Computed values

When cubic manganese nitride Mn4N (P-43m, No. 215) is calculated with PET-OMat-S (machine-learned potential), the lowest Γ-point phonon frequency excluding acoustic modes (imaginary reported as negative) is 120.5 cm⁻¹.
We ran PET-OMat-S (machine-learned potential) on trigonal indium gallium nitride InGa5N6 (P3m1, No. 156) (+1.5% biaxial strain in the (0001) plane) and found that its volume is 12.7 Å³ per atom.
When trigonal ordered InP0.75As0.25 (P3m1, No. 156) is calculated with SevenNet-l3i5 (machine-learned potential), the lowest Γ-point phonon frequency excluding acoustic modes (imaginary reported as negative) is 44.54 cm⁻¹.
When zinc-blende ZnTe is calculated with PBEsol, the volume is 27.7 Å³ per atom. When it is measured, the volume is 28.22 Å³/atom (diffraction).
We ran PBE+U on BiMnF6 (Cmme) and found that its ΔEf is -2.64 eV per atom.
When Al8P7As (R3) (on the lattice of Ga8P7As) is calculated with HSE06@PBE, the theoretical Eg is 1.62 eV.
We ran r²SCAN on orthorhombic ordered Sn0.25Si0.75O2 (Immm, No. 71) (remark: without LO-TO splitting) and found that its top zone-centre optical mode is 944 cm⁻¹.
We ran PBEsol on rhombohedral intermetallic Li2Ni3Ga (R-3m, No. 166) and found that its single-crystal elastic constant C33 is 197.7 GPa, its single-crystal elastic constant C44 is 47.34 GPa, its Poisson's ratio (Voigt–Reuss–Hill average) is 0.283, its polycrystalline longitudinal sound velocity is 5.613 km s⁻¹, its transverse elastic wave velocity in the polycrystal is 3.086 km s⁻¹ and its elastic-constant Debye temperature TD is 439.7 K.